{"compound": "Fe2TiO4", "space_group": "Imma", "method": "PBE+D3", "remark": "D3 may have made this false", "effective isotropic shear modulus μ [GPa]": 41.0, "E_iso [GPa]": 114, "Poisson's ratio of a randomly oriented polycrystal": 0.387}
{"compound": "wurtzite CdSe", "space_group": "P63mc", "method": "BEEF-vdW", "effective isotropic shear modulus μ [GPa]": 13.6, "E_iso [GPa]": 36.7, "Poisson's ratio of a randomly oriented polycrystal": 0.352, "elastic stiffness coefficient c11 [GPa]": 60.3, "elastic stiffness coefficient c12 [GPa]": 34.4, "elastic stiffness coefficient c13 [GPa]": 28.4, "experiment": "shear modulus 15 GPa (polycrystal, 298 K), Young's modulus 50 GPa, Poisson's ratio 0.37, C11 74.1 GPa, C12 45.2 GPa (hexagonal, point group 6mm, single crystal), C13 39.26 GPa (wurtzite, single crystal, 298 K, adiabatic)"}
{"compound": "B1 CeS", "method": "MS2", "effective isotropic shear modulus μ [GPa]": 45.9, "E_iso [GPa]": 115, "Poisson's ratio of a randomly oriented polycrystal": 0.254, "elastic stiffness coefficient c11 [GPa]": 209, "elastic stiffness coefficient c12 [GPa]": 12.7, "elastic stiffness coefficient c13 [GPa]": 12.7}
{"compound": "ZrSi2", "space_group": "Cmcm", "method": "HSEsol", "remark": "perhaps far from converged in the k-mesh", "effective isotropic shear modulus μ [GPa]": 111, "E_iso [GPa]": 264, "Poisson's ratio of a randomly oriented polycrystal": 0.191, "elastic stiffness coefficient c11 [GPa]": 268, "elastic stiffness coefficient c12 [GPa]": 85.9, "elastic stiffness coefficient c13 [GPa]": 99.8, "experiment": "Young's modulus 270 GPa (orthorhombic), Poisson's ratio 0.22"}
{"compound": "RbTi2(PO4)3", "space_group": "R-3c", "method": "rVV10", "effective isotropic shear modulus μ [GPa]": 56.4, "E_iso [GPa]": 146, "Poisson's ratio of a randomly oriented polycrystal": 0.290, "elastic stiffness coefficient c11 [GPa]": 161, "elastic stiffness coefficient c12 [GPa]": 66.2, "elastic stiffness coefficient c13 [GPa]": 99.2}
{"compound": "ilmenite TiFeO3", "method": "DFT-PBEsol", "effective isotropic shear modulus μ [GPa]": 62.4, "E_iso [GPa]": 170, "Poisson's ratio of a randomly oriented polycrystal": 0.360, "elastic stiffness coefficient c11 [GPa]": 329, "elastic stiffness coefficient c12 [GPa]": 176, "elastic stiffness coefficient c13 [GPa]": 140}
{"compound": "Li2GeO3", "space_group": "Cmc21, orthorhombic", "method": "vdW-DF2", "effective isotropic shear modulus μ [GPa]": 42.5, "E_iso [GPa]": 106, "Poisson's ratio of a randomly oriented polycrystal": 0.244, "elastic stiffness coefficient c11 [GPa]": 126, "elastic stiffness coefficient c12 [GPa]": 40.6, "elastic stiffness coefficient c13 [GPa]": 40.3}
{"compound": "Mg7Si4O16H2", "space_group": "C2, monoclinic", "method": "r²SCAN+D4", "effective isotropic shear modulus μ [GPa]": 98.4, "E_iso [GPa]": 242, "Poisson's ratio of a randomly oriented polycrystal": 0.230}
{"compound": "SnHf2C MAX phase", "method": "LAK", "effective isotropic shear modulus μ [GPa]": 93.6, "E_iso [GPa]": 231, "Poisson's ratio of a randomly oriented polycrystal": 0.232, "elastic stiffness coefficient c11 [GPa]": 254, "elastic stiffness coefficient c12 [GPa]": 65.1, "elastic stiffness coefficient c13 [GPa]": 98.8, "experiment": "Young's modulus 237 GPa (211 MAX phase)"}
{"compound": "cubic Lu2O3", "method": "r²SCAN+D3", "effective isotropic shear modulus μ [GPa]": 75.0, "E_iso [GPa]": 196, "Poisson's ratio of a randomly oriented polycrystal": 0.304, "elastic stiffness coefficient c11 [GPa]": 251, "elastic stiffness coefficient c12 [GPa]": 124, "elastic stiffness coefficient c13 [GPa]": 124, "experiment": "shear modulus 69.31 GPa (Mn2O3 type, polycrystal, 293 K, 96% dense, resonance), Young's modulus 178 GPa (ceramic), Poisson's ratio 0.287 (293 K)"}
{"compound": "NiCeC2", "space_group": "Amm2, orthorhombic", "method": "BLYP", "effective isotropic shear modulus μ [GPa]": 65.2, "E_iso [GPa]": 165, "Poisson's ratio of a randomly oriented polycrystal": 0.262, "elastic stiffness coefficient c11 [GPa]": 159, "elastic stiffness coefficient c12 [GPa]": 50.8, "elastic stiffness coefficient c13 [GPa]": 66.3}
{"compound": "fcc Al", "method": "optB88-vdW", "effective isotropic shear modulus μ [GPa]": 22.5, "E_iso [GPa]": 60.9, "Poisson's ratio of a randomly oriented polycrystal": 0.355, "elastic stiffness coefficient c11 [GPa]": 98.7, "elastic stiffness coefficient c12 [GPa]": 55.3, "elastic stiffness coefficient c13 [GPa]": 55.3, "experiment": "shear modulus 25.5 GPa (293 K, 99.99% purity), Young's modulus 70.6 GPa, Poisson's ratio 0.33 (cast), C11 107.3 GPa (fcc, single crystal, 298 K), C12 62 GPa (fcc, single crystal, 298 K)"}
{"compound": "rock-salt HfC", "method": "DFT-r2SCAN", "effective isotropic shear modulus μ [GPa]": 195, "E_iso [GPa]": 463, "Poisson's ratio of a randomly oriented polycrystal": 0.186, "elastic stiffness coefficient c11 [GPa]": 520, "elastic stiffness coefficient c12 [GPa]": 109, "elastic stiffness coefficient c13 [GPa]": 109, "experiment": "shear modulus 195 GPa (room-temperature experiment of Brown et al. 1966), Young's modulus 460 GPa, Poisson's ratio 0.17 (298 K), C11 500 GPa (B1 NaCl, 298 K), C12 114 GPa (B1 NaCl, 298 K)"}
{"compound": "rhodochrosite (MnCO3)", "method": "BEEF-vdW", "effective isotropic shear modulus μ [GPa]": 40.6, "E_iso [GPa]": 106, "Poisson's ratio of a randomly oriented polycrystal": 0.305, "elastic stiffness coefficient c11 [GPa]": 181, "elastic stiffness coefficient c12 [GPa]": 75.8, "elastic stiffness coefficient c13 [GPa]": 56.3, "experiment": "C11 224 GPa (Brillouin scattering), C12 93 GPa (Brillouin scattering), C13 76 GPa (Brillouin scattering)"}
{"compound": "hexagonal close-packed Tm", "method": "rVV10", "effective isotropic shear modulus μ [GPa]": 30.9, "E_iso [GPa]": 76.4, "Poisson's ratio of a randomly oriented polycrystal": 0.236, "elastic stiffness coefficient c11 [GPa]": 90.0, "elastic stiffness coefficient c12 [GPa]": 29.5, "elastic stiffness coefficient c13 [GPa]": 25.0, "experiment": "shear modulus 30.4 GPa (hcp, 300 K), Young's modulus 74 GPa (CRC handbook value), Poisson's ratio 0.213 (polycrystal, 295 K), C11 92.5 GPa (ultrasonic velocities at room temperature), C12 33.5 GPa (ultrasonic velocities at room temperature)"}
{"compound": "rock-salt CrN", "method": "SCAN", "effective isotropic shear modulus μ [GPa]": 205, "E_iso [GPa]": 496, "Poisson's ratio of a randomly oriented polycrystal": 0.207, "elastic stiffness coefficient c11 [GPa]": 646, "elastic stiffness coefficient c12 [GPa]": 99.7, "elastic stiffness coefficient c13 [GPa]": 99.7, "experiment": "Young's modulus 400 GPa (298 K); CrN (Fm-3m): Poisson's ratio 0.22 (film), C11 540 GPa (film, X-ray diffraction strain analysis of a polycrystalline coating)"}
{"compound": "titanite-type CaSi2O5", "space_group": "C2/c, monoclinic", "method": "vdW-DF2", "effective isotropic shear modulus μ [GPa]": 68.4, "E_iso [GPa]": 179, "Poisson's ratio of a randomly oriented polycrystal": 0.308, "elastic stiffness coefficient c11 [GPa]": 234, "elastic stiffness coefficient c12 [GPa]": 80.6, "elastic stiffness coefficient c13 [GPa]": 80.5}
{"compound": "Er", "space_group": "P63/mmc", "method": "optB86b-vdW", "effective isotropic shear modulus μ [GPa]": 30.3, "E_iso [GPa]": 74.7, "Poisson's ratio of a randomly oriented polycrystal": 0.233, "elastic stiffness coefficient c11 [GPa]": 85.4, "elastic stiffness coefficient c12 [GPa]": 25.5, "elastic stiffness coefficient c13 [GPa]": 26.0, "experiment": "shear modulus 28.3 GPa (hexagonal), Young's modulus 69.9 GPa (CRC handbook value), Poisson's ratio 0.237 (polycrystal, 295 K), C11 83.67 GPa (hcp, 300 K), C12 29.29 GPa (hcp, 300 K), C13 22.7 GPa (hcp, single crystal, 298 K)"}
{"compound": "α-quartz-type GaAsO4", "space_group": "P3121, trigonal", "method": "r²SCANh", "effective isotropic shear modulus μ [GPa]": 23.5, "E_iso [GPa]": 58.3, "Poisson's ratio of a randomly oriented polycrystal": 0.241, "elastic stiffness coefficient c11 [GPa]": 55.4, "elastic stiffness coefficient c12 [GPa]": 21.9, "elastic stiffness coefficient c13 [GPa]": 23.6, "experiment": "C11 59.32 GPa (single crystal, Brillouin spectroscopy), C12 21.1 GPa (single crystal, Brillouin spectroscopy)"}
{"compound": "o-Fe7C3", "space_group": "Pnma, orthorhombic", "method": "DFT-PBE", "effective isotropic shear modulus μ [GPa]": 96.6, "E_iso [GPa]": 256, "Poisson's ratio of a randomly oriented polycrystal": 0.325, "elastic stiffness coefficient c11 [GPa]": 363, "elastic stiffness coefficient c12 [GPa]": 170, "elastic stiffness coefficient c13 [GPa]": 172}
{"compound": "Ce7Ni3", "space_group": "P63mc", "method": "DFT-PBEsol", "remark": "it relaxed far from the starting structure", "effective isotropic shear modulus μ [GPa]": 15.0, "E_iso [GPa]": 41.4, "Poisson's ratio of a randomly oriented polycrystal": 0.385, "elastic stiffness coefficient c11 [GPa]": 74.0, "elastic stiffness coefficient c12 [GPa]": 48.9, "elastic stiffness coefficient c13 [GPa]": 50.8}
{"compound": "monoclinic As2Te3", "method": "rVV10", "effective isotropic shear modulus μ [GPa]": 17.2, "E_iso [GPa]": 42.9, "Poisson's ratio of a randomly oriented polycrystal": 0.246, "elastic stiffness coefficient c11 [GPa]": 44.3, "elastic stiffness coefficient c12 [GPa]": 10.8, "elastic stiffness coefficient c13 [GPa]": 12.1}
{"compound": "Li2B4O7", "space_group": "I41cd, tetragonal", "method": "rev-vdW-DF2", "effective isotropic shear modulus μ [GPa]": 43.9, "E_iso [GPa]": 96.1, "Poisson's ratio of a randomly oriented polycrystal": 0.0949, "elastic stiffness coefficient c11 [GPa]": 128, "elastic stiffness coefficient c12 [GPa]": -4.2, "elastic stiffness coefficient c13 [GPa]": 23.3, "experiment": "C11 130.9 GPa (tetragonal), C12 3.57 GPa (tetragonal (4mm), single crystal), C13 30 GPa (single crystal)"}
{"compound": "MnV2O4", "space_group": "Fd-3m", "method": "revPBE", "effective isotropic shear modulus μ [GPa]": 31.0, "E_iso [GPa]": 87.3, "Poisson's ratio of a randomly oriented polycrystal": 0.408, "elastic stiffness coefficient c11 [GPa]": 185, "elastic stiffness coefficient c12 [GPa]": 146, "elastic stiffness coefficient c13 [GPa]": 146}